First-principles data

r²SCAN+rVV10 gives Bi₈Se in P2₁/m a density of 9.36 g/cm³, a cohesive energy of 2.60 eV/atom and a states at Fermi level of 0.156 per eV per atom.
r²SCAN+rVV10 gives K2ZnTe2 in Ibam a density of 3.81 g/cm³, an energy above competing phases of -51 meV/atom and a cohesive energy of 2.74 eV/atom.
hybrid DFT (HSE06) predicts that Ca₂F₅HOSr in R3̄m has a calculated least direct gap of 6.44 eV.
DFT (r2SCAN) predicts that Ir₁₅Mo₅Os₄ in P3̄m1 has a formation energy of -0.29 eV per atom.
r²SCAN+rVV10 predicts that Ga₂MoO₆ in P4₂/mnm has a net magnetic moment of 0.00 μB per atom.
DFT (PBEsol) gives fluorite-type CoSi2 in Fm-3m a volume of 12.5 Å³ per atom. When it is measured, the volume is 12.87 Å³/atom (diffraction).
DFT (r2SCAN) gives La3Co4Si2B2Br in I-4m2 a volume of 18.0 Å³ per atom.
r²SCAN+rVV10 predicts that CF₂O₄S(203) surface in P4₂cm has a surface energy of 0.11 J/m².
DFT (r2SCAN) predicts that AsCuLi₂S₄ in I4̄ has a calculated least direct gap of 1.58 eV.
hybrid DFT (HSE06) predicts that Sc2TiO5 in P21/m has a calculated band gap of 5.26 eV.
hybrid DFT (HSE06) predicts that Ba₃K₂Na₄O₆ in P3̄m1 has a calculated least direct gap of 4.11 eV.
DFT (r2SCAN) gives Cu₂P₃Ti₂ in R3̄m a volume of 14.6 Å³ per atom.
the study of doping limits (r²SCAN, against HSE06's band edges) gives Cs₂FRbTe in Imma a n-type doping limit below the conduction-band bottom of 0.15 eV.
the study of a defect (r²SCAN+rVV10, against HSE06's band edges, with one trapped carrier's self-interaction removed) predicts that Na on Cd's site in Cd3ZnBe2S6 in I-42d has a defect's formation energy in mid-gap, under the growth that favours it of 0.24 eV.
hybrid DFT (HSE06) gives LaDyAl2O6 in Pmn21 (remark: 4f levels left out) a calculated band gap of 6.29 eV.
DFT (r2SCAN) gives the (011) surface of Y5Ni10Al2 in Imm2 (no spin) a surface energy of 1.59 J/m².
DFT (PBEsol) gives Ti2Nb2N5 in Cmcm a shear modulus of 180 GPa and a Young's modulus of 445 GPa.
r²SCAN+D4 predicts that PoS₆Se₅W₆ in C2/m has a formation energy of -0.67 eV per atom.
DFT (r2SCAN) predicts that Re₃Sc₂Si in P6₃/mmc has a formation energy of -0.52 eV per atom.
DFT (r2SCAN) predicts that GeO₆Sn₂(101̄) surface in P2₁/c has a surface energy of 1.40 J/m².
DFT (r2SCAN) gives O₇V₃ in Pmma a formation energy of -2.46 eV per atom. Experimentally, O7V3 (C2/c) has a formation enthalpy of -2327.9 kJ/mol (298 K).
hybrid DFT (HSE06) predicts that Au₂F₈Mg in P2₁/c has a calculated band gap of 4.18 eV.
DFT (r2SCAN) predicts that O₈PbRh₄ in R3̄m has a formation energy of -0.91 eV per atom.
r²SCAN+rVV10 gives Nb₂O₈W(001) surface in Pmmn a surface energy of 0.77 J/m².